DFT results

PET-OMat-S (machine-learned potential) gives MnCr<sub>2</sub>CoB<sub>2</sub> in Cm an incompressibility of 252 GPa.
MACE-MPA-0 (machine-learned potential) gives TaCo6Ge6 in P6/mmm a shear modulus (VRH average) of 81.03 GPa, a Young's modulus (Voigt–Reuss–Hill average) of 213.7 GPa, a C11 of 307.9 GPa, a C12 of 147.1 GPa, a C13 of 115.9 GPa and a C33 of 396.9 GPa.
r2SCAN gives KMoAsCl2 in P-6m2 (on the lattice of KTiAsCl2) a magnetic moment of 0.3 μB per atom.
MACE-MPA-0 (machine-learned potential) gives ReB<sub>4</sub> in Immm (remark: without LO-TO splitting) a maximum zone-center phonon frequency (no LO-TO splitting) of 706 cm-1.
PBEsol predicts that SnGe<sub>2</sub>Si<sub>3</sub>N<sub>8</sub> in C2 (+2% biaxial strain in the (001) plane, other dimensions held) has a mean nearest-neighbor separation of 1.792 Å, a shortest Sn–X distance (X in the first shell) of 2.007 Å and a longest Sn–X distance (X = first-shell neighbor) of 2.008 Å.
LDA gives Ga<sub>4</sub>SeS<sub>3</sub> in P3m1 an electron effective mass of 0.15 m_e.
Experimentally, Cd0.25Zn0.75S (alloy, P63mc) has a band gap of 3.2 eV (film, optical absorption). PBE predicts that CdZn<sub>3</sub>S<sub>4</sub> in Pm has a computed energy gap of 1.8 eV.
GFN1-xTB (tight binding) gives NbW<sub>3</sub>Se<sub>8</sub> in P-6m2 (+3% biaxial strain in the (0001) plane, other dimensions held) an average DOS within approximately ±0.4 eV of the Fermi level of 0.292 states/eV per atom, an energy difference ΔE with respect to the unstrained lattice of 18.31 meV atom⁻¹ and an average in-plane stress (tensile positive) of 4.957 GPa.
CHGNet 0.3.0 (machine-learned potential) predicts that MoRu<sub>2</sub>IrO<sub>8</sub> in Imm2 (at 10 GPa) (remark: doubtful: it relaxed to a cell whose proportions differ from the given one's by over 8%) has a volume per atom of 11 Å^3/atom.
PBE predicts that Co<sub>4</sub>Cu<sub>3</sub>Al<sub>7</sub> in P3m1 has a unit-cell edge length a of 2.749 Å, a lattice parameter c of 28.25 Å, a volumetric mass density of 5.526 g/cm³ and a mean nearest-neighbor separation of 2.472 Å.
rev-vdW-DF2 gives Sb<sub>2</sub>RuCoO<sub>6</sub> in P4mm a volume per atom of 13 Å^3/atom.
PBEsol predicts that ZnSiO3 in Pnma has a static k value of 20.
PBE predicts that a 2D form of WMoTe<sub>4</sub> (+1.2% biaxial strain in its plane) (remark: doubtful) has an average DOS within approximately ±0.2 eV of the Fermi level of 0.173 states/eV per atom.
PBE predicts that TlPbI<sub>3</sub> in Cmcm has an enthalpy of formation of -0.8 eV per atom.
LDA gives GeSc<sub>2</sub>S<sub>2</sub>Te<sub>2</sub> in R3m a volume per atom of 25 Å^3/atom.
As measured, MoPt2Si3 (Pmc21) has a volume of 14.57 Å³/atom (293 K, diffraction). PBEsol predicts that MoPt<sub>2</sub>Si<sub>3</sub> in Pmc2<sub>1</sub> has a volume per atom of 15 Å^3/atom.
LDA predicts that Sn<sub>4</sub>SiGe<sub>3</sub> in P3m1 (+3% biaxial strain in the (0001) plane, other dimensions held) has an average DOS within approximately ±0.2 eV of the Fermi level of 0.087 states/eV per atom, an energy difference ΔE with respect to the unstrained lattice of 19.41 meV atom⁻¹ and an average in-plane stress (tensile positive) of 3.589 GPa.
PBEsol predicts that ZrTiS<sub>4</sub> in P2<sub>1</sub>/m has a volume per atom of 18 Å^3/atom.
r2SCAN gives Mo<sub>4</sub>AlC<sub>3</sub> in P6<sub>3</sub>/mmc an average DOS within approximately ±0.4 eV of the Fermi level of 0.616 states/eV per atom.
LDA gives Pb<sub>2</sub>YNbO<sub>6</sub> in Fm-3m (remark: without LO-TO splitting) a maximum zone-center phonon frequency (no LO-TO splitting) of 862 cm-1.
PBE predicts that LaTaO<sub>4</sub> in P-4m2 (on the lattice of YTaO4) has a mean nearest-neighbor separation of 2.151 Å and a mean La-site bond distance (CN = 4) of 2.285 Å.
PBE gives cubic CaVO<sub>3</sub> (at 3 GPa) a volume per atom of 11 Å^3/atom.
PBEsol predicts that InAl<sub>5</sub>Sb<sub>6</sub> in C222 has a longest Al–X distance (X = first-shell neighbor) of 2.685 Å.
GFN1-xTB (tight binding) predicts that AlB<sub>3</sub>N<sub>4</sub> in P3m1 (-1% biaxial strain in the (11-20) plane) (remark: doubtful) has an electron effective mass of 2.10 m_e.